First-principles data

Compound	Space group	System	Theory	Remark	Result	experimental value
ordered Si1.5Ge0.5C	Cm	-0.75% isotropic strain within the (001) plane	DFT-PBEsol	-	volume 13.1 Å³/atom	-
HfAg5Sn2	Pmm2	-	MACE-MPA-0 (machine-learned potential)	without LO-TO splitting	highest zone-center phonon 148 cm-1	-
Li2HfWO6	P4/m	-	PET-MAD-S 1.6 (machine-learned potential)	-	shear modulus (Hill average) 88.80 GPa; Young's modulus (Hill average) 222.6 GPa; elastic constant C11 232.6 GPa; elastic constant C12 120.8 GPa; elastic constant C13 49.75 GPa; elastic constant C33 474.8 GPa	-
B20 MnSi	-	+2% isotropic strain within the (111) plane	DFT-PBE	-	volume 11.9 Å³/atom	unstrained MnSi (P213): volume = 11.82 Å³/atom (diffraction)
OsNBr	P-6m2	-	DFT (r2SCAN)	-	density of states within about 0.2 eV of the Fermi level 0.808 states/eV per atom	-
AlAs	-	under 1 GPa pressure	DFT (LDA)	without LO-TO splitting	highest zone-center phonon 365 cm-1	AlAs (zinc blende, F-43m) at ambient pressure: highest zone-centre phonon = 363 cm⁻¹ (Raman)
TiSiC2	P3m1	in the HfSiC2 lattice	DFT-PBE	doubtful	static dielectric constant 22.9	-
ordered Ga1.5Al0.5NSb	Cmm2	-	PET-MAD-S 1.6 (machine-learned potential)	-	volume 18.4 Å³/atom	-
KCr2F7	Cmmm	-	PBE+U	-	formation energy -2.97 eV/atom	-
EuNi5As3	Cmcm	-	PBE+U	-	formation energy -0.53 eV/atom	-
La4Zr3O12	R-3	+1% isotropic strain within the (0001) plane	MACE-MPA-0 (machine-learned potential)	-	volume 14.2 Å³/atom	-
ordered Co2Hf0.5Ti0.5Si2	Cmmm	-	DFT-PBE	-	density of states within about 0.2 eV of the Fermi level 0.549 states/eV per atom	-
CuO2	Fd-3m	-	vdW-DF2	-	theoretical band gap 0.00 eV	-
2H-WTe2	P63/mmc	-	PBE0	-	theoretical band gap 1.91 eV	WTe2 (1T', 6-layer polytype): band gap = 0.06 eV (quantum spin Hall monolayer on bilayer graphene/6H-SiC, ARPES)
Sn6C5Ge	P3m1	under 2 GPa pressure	DFT (LDA)	-	lattice constant a 3.567 Å; lattice constant c 18.40 Å; density 6.921 g/cm³; mean distance to the nearest neighbour 2.194 Å; shortest distance from C to its first shell of neighbours 2.156 Å; longest distance from C to its first shell of neighbours 2.176 Å	-
B2 YZn	Pm-3m	-	PET-OMAD-S (machine-learned potential)	without LO-TO splitting	highest zone-center phonon 149 cm-1	-
AgCuClBr	P3m1	-	DFT-PBEsol	-	volume 23.3 Å³/atom	-
Zr4CAs4	I4/mmm	-3.6% isotropic strain within the (001) plane	DFT-PBEsol	-	theoretical band gap 0.00 eV	-
Fe7Pd	Cmmm	under uniaxial strain of +1% in the [100] direction	CHGNet 0.3.0 (machine-learned potential)	-	volume 12.3 Å³/atom	-
CoNiSi4	P4/mmm	under uniaxial strain of -0.75% in the [100] direction	MACE-MPA-0 (machine-learned potential)	-	energy relative to the unstrained cell 0.436 meV/atom; uniaxial stress, positive in tension -1.406 GPa	-
Ge3N4	I-43d	-	DFT-PBE	-	lattice constant a 6.874 Å; density 5.602 g/cm³; mean distance to the nearest neighbour 1.864 Å	Ge3N4 (rhombohedral, R-3): density = 5.25 g/cm³ (pycnometry)
PdPt2Ni	Pmmm	-	optB88-vdW	-	theoretical band gap 0.00 eV	-
ordered Sn0.25Si0.75S2	C2	+1.8% shear deformation between [010] and [001]	PW91	-	theoretical smallest direct gap 2.271 eV	-
CoAgSi2	Pmc21	-3% isotropic strain within the (100) plane	DFT-PBEsol	-	theoretical band gap 0.00 eV	-